DFT results

Within DFT (PBEsol), Ge2SiN4 (space group I-42d) (-2.25% biaxial strain in the (100) plane) is found to have an energy relative to the unstrained structure of 9.322 meV atom⁻¹ and an average in-plane normal stress (+ tensile, − compressive) of -6.018 GPa.
Within DFT (PBEsol), cubic perovskite lead metastannate is found to have an average electron effective mass of 0.22 m0.
TaSi4C5 (space group R3m) was studied in PET-OMat-S (machine-learned potential), where its ΔH_f equals -0.1 eV atom⁻¹.
Within PET-OMat-S (machine-learned potential), LaMnO3 (lanthanum manganite) (space group R-3) (remark: not the ground state) is found to have an atomic volume of 12 Å3/atom. Experimentally, LaMnO3 (Pnma) has a volume of 12.24 Å³/atom (298 K, diffraction).
Within DFT (r2SCAN), rock-salt InSb (space group Fm-3m) (+1.5% biaxial strain in the (001) plane, other dimensions held) (remark: without LO-TO splitting) is found to have a highest optical phonon frequency at Γ of 105 cm^-1. As measured, unstrained InSb (zinc blende, F-43m) has a highest zone-centre phonon of 180 cm⁻¹ (Raman spectroscopy).
K2NiF4-type Ba2RuO4 (uniaxial strain ∥ [100]: +2%, transverse dimensions constant) was studied in MACE-MPA-0 (machine-learned potential), where its energy relative to the unstrained structure equals 2.536 meV atom⁻¹ and its uniaxial stress (tension positive) equals 2.488 GPa.
Within DFT (PBEsol), D022 VPd3 ((001) in-plane biaxial strain of -2.4%) is found to have a total magnetic moment per atom of 0.1 μB per atom.
ordered Sn0.5Ge0.5 (space group P63mc) was studied in GFN1-xTB (tight binding), where its ΔE relative to P2/c equals 141.0 meV atom⁻¹.
Within DFT (PBEsol), PbHgTe2 (space group R-3m) is found to have a N(E) within ~0.2 eV of E_F of 0.350 states/eV per atom and a mean Fermi speed of 6.989 10⁵ m/s.
PtRh4Al5 (space group P4/m) was studied in PW91, where its calculated band gap equals 0.0 eV.
Within DFT (PBE), Li4BN2Cl (space group P4/mmm) is found to have an atomic volume of 19 Å3/atom.
Hf3O8 (space group Cmmm) was studied in DFT (PBE), where its density ρ equals 7.108 g cm⁻³, its average nearest-neighbor distance equals 2.072 Å, its lattice parameter a equals 6.723 Å, its cell parameter along the c axis equals 4.115 Å and its average distance from the Hf site to its first coordination shell equals 2.124 Å.